Calculated properties

With GGA-PBEsol, we obtain for antiperovskite Ti3InC (space group Pm-3m) an energy of formation of -0.63 eV/atom.

With r²SCAN, we obtain for GeWO5 (space group Pm) (remark: doubtful) a hole mass (harmonic mean over directions) of 2.701 m_e.

With GGA-PBEsol, we obtain for Fe3Co4PtPd4 (space group Pmm2) (-2.25% biaxial strain in the (010) plane, other dimensions held) a net moment of 1.41 μB/atom.

Calculations on FeRu3PtNi3 (space group P-4m2) with GGA-PBEsol yield an energy of formation of 0.06 eV/atom.

Calculations on In2GaSe3 (space group P-3m1) with PET-OMAD-S (machine-learned potential) yield an elastic constant C44 of 22.64 GPa, a Poisson's ratio (Hill average) of 0.322, a longitudinal speed of sound in a polycrystal of 3.435 km/s, a transverse speed of sound in a polycrystal of 1.760 km/s and an elastic Debye temperature of 205.6 K.

With rev-vdW-DF2, we obtain for AlSb2PTe5 (space group P3m1) a volume of 28.8 Å³/atom.

Calculations on Zn2SSe (space group P-4m2) (+2% biaxial strain in the (001) plane) with GW (G0W0@PBE) yield a calculated band gap of 2.18 eV.

With r²SCAN, we obtain for α-WSnO4 (ε_biax = -2.4% in the (010) plane) a mean electron mass of 1.30 m_e.

With GGA-PBEsol, we obtain for tungsten trioxide (space group Pm-3m) an energy of formation of -2.19 eV/atom. As measured, it has a formation enthalpy of -843 kJ/mol (ReO3 type).

Calculations on Hf3ZrS8 (space group I-42m) with GGA-PBEsol yield a hole mass (harmonic mean over directions) of 0.389 m_e.

With GGA-PBEsol, we obtain for Lu2Pd2Pb (space group P4/mbm) a volume of 20.9 Å³/atom. Measurements on it find a volume of 21.07 Å³/atom (diffraction).

Calculations on germanium carbide (space group P3m1) with GFN1-xTB (tight binding) yield a volume of 12.4 Å³/atom.

With GGA-PBE, we obtain for HfTaNb2N4 (space group C2/m) a volume of 11.1 Å³/atom.

With PET-MAD-S 1.6 (machine-learned potential), we obtain for rock-salt rubidium fluoride (space group Fm-3m) (ε_biax = -2% in the (110) plane) an energy relative to the unstrained cell of 3.115 meV/atom and a mean in-plane stress, positive in tension of -1.096 GPa.

Calculations on Al4SnSiO10 (space group Amm2) with SevenNet-0+D3(BJ) (machine-learned potential) (remark: without LO-TO splitting) yield a top optical phonon of 907 cm-1.

With PET-OMat-S (machine-learned potential), we obtain for TiVW (space group Imma) (remark: without LO-TO splitting) a top optical phonon of 366 cm-1.

Calculations on In4Ga2P3As3 (space group Cm) ((001)-plane biaxial strain: +3%, cell clamped out of plane) with DFT-LDA yield a mean distance to the nearest neighbour of 2.509 Å, a shortest distance from As to its first shell of neighbours of 2.492 Å and a longest distance from As to its first shell of neighbours of 2.641 Å.

Calculations on TiGeO4 (space group Cmmm) (ε_biax = -1% in the (100) plane) with GGA-PBE yield a longest distance from Ti to its first shell of neighbours of 1.991 Å and a strain normal to the (100) plane of 0.395 %.

With r²SCAN, we obtain for a sheet of Ge2PBr (+1.2% biaxial strain in its plane) a calculated smallest direct gap of 1.472 eV.

With GGA-PBE, we obtain for Hf2TiVO8 (space group C2/m) (-2.4% biaxial strain in the (001) plane) a net moment of 0.08 μB/atom.

With LAK, we obtain for InGa2B2N5 (space group I-4m2) a mean electron mass of 0.29 m_e.

With DFT-LDA, we obtain for V2WMoS8 (space group Pmm2) (remark: doubtful) a density of states within about 0.4 eV of the Fermi level of 0.458 states/eV per atom.

Calculations on Zn6STe5 (space group P-4m2) with DFT-LDA (remark: doubtful: it includes the strain energy of another functional's geometry) yield an energy of formation of -0.44 eV/atom.

With GGA-PBE, we obtain for Mg5Zn3S7Se (space group P3m1) a hole mass (harmonic mean over directions) of 0.707 m_e.